We ran r²SCAN on antiperovskite Ca3SnO [Pm-3m] and found that its a-axis length is 4.817 Å, its density is 3.788 g/cm³, its nearest-neighbor distance averaged over all atoms is 2.608 Å and its mean nearest-neighbour (NN) distance of calcium for a coordination number of 2 is 2.408 Å. As measured, Ca3SnO (Pm-3m) has a = 4.827 Å (single crystal, 295 K, single-crystal X-ray diffraction).
When tetragonal lanthanum orthovanadate is calculated with PET-OMat-S (machine-learned potential) (remark: without LO-TO splitting), the top zone-centre optical mode is 838 cm⁻¹. Experimentally, LaVO4 (P21/c) has a highest zone-centre phonon of 882 cm⁻¹ (single crystal, polarized Raman).
We ran HSE on Na₂TlCl₃ [No. 71] and found that its lowest zone-center optical phonon frequency (negative if imaginary) is -31.87 cm⁻¹.
We ran r²SCAN on Al3BAs4 [Amm2] (on the lattice of Al3BP4) and found that its nearest-neighbor distance averaged over all atoms is 2.198 Å and its first-shell ⟨d⟩ at the As site is 2.248 Å.
We ran GGA-PBEsol on Mg₅VO₆ [No. 12] and found that its me* is 0.35 m_0.
When gamma′-Pt₃Al is calculated with r²SCAN, the a-axis length is 3.889 Å, the density is 17.28 g/cm³ and the nearest-neighbor distance averaged over all atoms is 2.750 Å. As measured, Pt3Al (Pm-3m) has a = 3.876 Å (Cu3Au type). As measured, Pt3Al (phase not stated) has a density of 17.453 g/cm³ (X-ray).
We ran GGA-PBEsol on Ta₂Ti₂CN [No. 44] (remark: without LO-TO splitting) and found that its top zone-centre optical mode is 718 cm⁻¹.
We ran GGA-PBEsol on Mg₇Sn [No. 225] and found that its volume per atom is 22.5 Å³ per atom.
We ran GGA-PBEsol on V3Al [P4/mmm] and found that its phonon-limited in-plane resistivity ρab at 300 K is 25.86 μΩ-cm, its phonon-limited electrical resistivity ρc at 300 K is 64.36 μΩ-cm, its λep is 0.417 and its conduction-electron mean free path at 300 K is 3.897 nm.
When K₂Ag₄BiAs [No. 25] is calculated with r²SCAN, the lowest zone-center optical phonon frequency (negative if imaginary) is 40.57 cm⁻¹.
When CaIn₄Sb₂ [No. 12] is calculated with GGA-PBEsol, the volume per atom is 26.2 Å³ per atom.
When Pb₅SnS₆ [No. 12] is calculated with SCAN, the calculated band gap is 0.39 eV.
We ran PET-OMAD-S (machine-learned potential) on B2 cobalt monoaluminide and found that its bulk elastic modulus is 180 GPa. Experiment gives it a bulk modulus of 162 GPa (CsCl type).
We ran GGA-PBEsol on C15 NbCr₂ (+1.6% axial strain in the [001] direction) and found that its lowest zone-center optical phonon frequency (negative if imaginary) is 189.2 cm⁻¹.
We ran DFT-LDA on Ru₂MnGa [No. 225] (fixed Co₂MnGa cell) and found that its net magnetic moment μ is 0.53 μB per atom.
We ran WC on Ru₅Ni [No. 187] and found that its near-Fermi-level density of states (DOS, window half-width ≈ 0.2 eV) is 0.970 states/eV per atom.